Simulation summary

## barium rhodium hafnium oxide (BaRhHf7O16) (space group P1, triclinic)
r2SCAN0 results
theoretical direct band gap: 4.27 eV
volumetric mass density: 9.18 g/cc
decomposition energy (negative if stable): 96 meV per atom

## Ge1 O3 Zn1 (space group Pnma, orthorhombic)
DFT-HSE06 results
theoretical direct band gap: 4.01 eV
theoretical Eg^SOC: 4.01 eV
volumetric mass density: 6.68 g/cc
decomposition energy (negative if stable): 131 meV per atom

## ordered Mg0.5Cd0.5O (space group R-3m, rhombohedral)
DFT-r2SCAN results
theoretical direct band gap: 2.50 eV

## La2TiO5 (space group Pnma)
HSEsol results
theoretical direct band gap: 5.34 eV
theoretical Eg^SOC: 5.19 eV
volumetric mass density: 5.60 g/cc
decomposition energy (negative if stable): -23 meV per atom
experiment: density = 5500 kg/m³, or 5.5 g/cm³

## C3 N6 Sm2 (space group R-3c, rhombohedral)
DFT-HSE06 results
remark: 4f levels left out
theoretical direct band gap: 5.09 eV
theoretical Eg^SOC: 4.96 eV

## zinc scandium sulfide (ZnSc2S4) (space group Fd-3m, cubic)
DFT-HSE06 results
theoretical direct band gap: 1.54 eV
experiment: band gap = 2.07 eV (powder, diffuse reflectance)

## ordered Sb2Se1.5S1.5 (space group P2_1/m, monoclinic)
DFT-HSE06 results
theoretical direct band gap: 1.64 eV
experiment: Sb2Se1.5S1.5 (alloy, Pnma): band gap = 1.33 eV (nanostructure, optical absorption)

## Ga2Se5 (space group Cc)
DFT-HSE06 results
theoretical direct band gap: 2.28 eV
theoretical Eg^SOC: 2.10 eV